First-principles data

| crystal | symmetry | case | method | remark | result | lab value |
|---|---|---|---|---|---|---|
| Bi1 Sb1 Se3 | #160 | +1% biaxial strain in the (0001) plane | LDA | - | minimum optical phonon frequency ω_min at the Γ point (imaginary modes negative) 52.59 cm^-1 | - |
| Co4 Ir2 Nb1 W1 | #38 | - | PBEsol | doubtful | net magnetic moment μ 0.07 μB per atom | - |
| Mo1 S4 Sn1 | #187 | +3% uniaxial strain along [0001] | HSE06@PBE | - | calculated minimum direct band gap 1.537 eV | - |
| Ag | #225 | - | revPBE | - | volume per atom 18.6 Å3/atom | volume = 17.05 Å³/atom (293 K, diffraction) |
| HfZrTi2Si4 | Pm | - | SevenNet-0 (machine-learned potential) | - | enthalpy of formation -0.84 eV atom⁻¹ | - |
| TiSi3C4 | P-4m2 | - | MACE-MPA-0 (machine-learned potential) | - | minimum optical phonon frequency ω_min at the Γ point (imaginary modes negative) 156.7 cm^-1 | - |
| TiRh | P4/mmm | +1.2% biaxial strain in the (001) plane | r2SCAN | doubtful | energy difference ΔE with respect to the unstrained lattice 2.568 meV/atom | - |
| α-quartz SiO2 | - | +1.2% biaxial strain in the (0001) plane | HSE06@PBE | - | calculated minimum direct band gap 7.916 eV | unstrained SiO2 (P42/mnm): optical gap = 8.75 eV (single crystal, 290 K, optical absorption threshold) |
| fluorite-type CoSi2 | - | at 4 GPa | PBEsol | - | volumetric mass density 5.200 g/cm^3; mean distance to the closest neighbouring atom 2.285 angstrom; minimum Co–neighbor distance d_min 2.285 angstrom | CoSi2 (cubic, Fm-3m) at ambient pressure: density = 4.9 g/cm³ (298 K) |
| As2 Ga5 Sb3 | #160 | - | SevenNet-l3i5+D3(BJ) (machine-learned potential) | - | volume per atom 25.7 Å3/atom | - |
| TaSbO5 | I4mm | - | MACE-MPA-0 (machine-learned potential) | - | volume per atom 19.0 Å3/atom | - |
| KSbCrO3 | Imm2 | - | r2SCAN | - | net magnetic moment μ 0.56 μB per atom | - |
| Mn3Co4 | R-3m | - | MEAM (force field) | - | c44 54.05 GPa | - |
| CuGe2SnO5 | P3m1 | - | LDA | - | electronic DOS in a window of about ±0.2 eV centered on the Fermi energy 0.251 states/eV per atom; spin polarisation near the Fermi level -46.59 %; largest local spin magnetic moment μ_spin 0.149 Bohr magnetons | - |
| Cd1 Cl6 Cs2 Sn1 | #123 | - | r2SCAN+D3(BJ) | doubtful: it includes the strain energy of another functional's geometry | enthalpy of formation -1.75 eV atom⁻¹ | - |
| Hf1 O8 Si2 Zr1 | #21 | -1% uniaxial strain along [100] | PBE | - | calculated minimum direct band gap 3.616 eV | - |
| Re1 Se4 Sn1 | #10 | - | rev-vdW-DF2 | - | electronic DOS in a window of about ±0.2 eV centered on the Fermi energy 0.656 states/eV per atom; spin polarisation near the Fermi level 17.75 %; largest local spin magnetic moment μ_spin 0.746 Bohr magnetons | - |
| NaCl-type ZnS | - | - | PBEsol | doubtful | electronic DOS in a window of about ±0.2 eV centered on the Fermi energy 0.134 states/eV per atom | - |
| Co2 Ge1 Pd2 Si3 | #6 | - | SevenNet-l3i5 (machine-learned potential) | - | B_0 159 GPa | - |
| omega-Ti | - | - | SevenNet-l3i5 (machine-learned potential) | - | Debye temperature from elastic wave velocities 257.0 K | Ti (P63/mmc): Debye temperature = 425 K (calorimetric, from low-temperature specific heat, critically selected value) |
| Ca4 Mn2 O11 Sc2 | #123 | - | PET-OMat-S (machine-learned potential) | not the ground state | G_VRH 68.51 GPa; isotropic Young's modulus in the Voigt–Reuss–Hill (VRH) scheme 175.3 GPa; c11 290.9 GPa; c12 96.98 GPa; c13 59.43 GPa; c33 206.8 GPa | - |
| In1 Li1 O1 | #93 | - | r2SCAN | - | volume per atom 16.6 Å3/atom | - |
| S1 Se3 Zr2 | - | two-dimensional crystal, +3% biaxial strain in its plane | MS2 | doubtful | electron affinity 5.12 eV | - |
| monoclinic HfO2 | P21/c | - | HSE06@PBE | - | calculated minimum direct band gap 5.972 eV | smallest direct gap = 5.61 eV (monoclinic, powder, 300 K, diffuse reflectance) |
| Mo1 W1 | #67 | - | PBE | - | electronic DOS in a window of about ±0.2 eV centered on the Fermi energy 0.553 states/eV per atom; avg. Fermi velocity v_F 7.197 10⁵ m/s; G_VRH 134.4 GPa; isotropic Young's modulus in the Voigt–Reuss–Hill (VRH) scheme 348.0 GPa; VRH Poisson's ratio 0.294; aggregate compressional wave velocity V_P 5.636 km/s | - |
| Ga2ScSbSe2Te4 | - | sheet | PBEsol | doubtful | workfunction 4.99 eV | - |
| Br2 Mg1 | - | two-dimensional crystal | AM05 | without LO-TO splitting | highest optical phonon frequency at Γ 343 cm^-1 | - |
| Si11 Sn1 | #21 | on the lattice of GeSi11 | GFN1-xTB (tight binding) | - | calculated electronic band gap 0.00 eV | - |
| Hf1 O5 W1 | #31 | - | r2SCAN | - | volume per atom 14.2 Å3/atom | - |
| Mo2 Se1 Te3 | #156 | +2% uniaxial strain along [11-20] | PET-MAD-S 1.6+D3(BJ) (machine-learned potential) | - | energy difference ΔE with respect to the unstrained lattice 3.986 meV/atom; uniaxial tensile stress (negative in compression) 2.609 GPa | - |
| C2 Ge2 Pb1 Si3 | #6 | - | vdW-DF-cx | - | electronic DOS in a window of about ±0.2 eV centered on the Fermi energy 0.296 states/eV per atom | - |
| Ge1 Hf2 Sn1 | #160 | - | PBE | - | Debye temperature from elastic wave velocities 235.5 K | - |